Simulation summary

Q: What does hybrid DFT (HSE06) give for La2Rh3Ge (R-3m) (-3% biaxial strain in the (0001) plane)?
A: The volume is 18 Å³ per atom.

Q: What does DFT (LDA) give for Hg4S3Te (P-4m2)?
A: The theoretical band gap is 0.0 eV.

Task: estimate the DFT (r2SCAN) result for Nb3CrC4 (Pm-3m).
Answer: lattice constant a 4.430 Å, density 7.237 g/cm³, mean distance to the nearest neighbour 2.215 Å, shortest distance from Nb to its first shell of neighbours 2.215 Å and longest distance from Nb to its first shell of neighbours 2.215 Å

Q: What does DFT-PBEsol give for Cu2CaGeTe4 (I-42m) (remark: doubtful)?
A: The hole mass (harmonic mean over directions) is 0.467 m_e.

Q: What does rev-vdW-DF2 give for YLuAgO2 (I4mm)?
A: The density of states within about 0.2 eV of the Fermi level is 0.204 states/eV per atom.

Experimentally, NiSi (Pnma) has a volume of 12.15 Å³/atom (diffraction).
Task: estimate the BEEF-vdW result for orthorhombic nickel monosilicide (Pnma).
Answer: volume 12 Å³ per atom

Task: estimate the HSEsol result for Hf2PdSi2 (Immm) (remark: without LO-TO splitting).
Answer: highest zone-center phonon frequency 468 cm⁻¹

Task: estimate the BLYP result for SrIrO6I (P312).
Answer: formation energy -1.1 eV per atom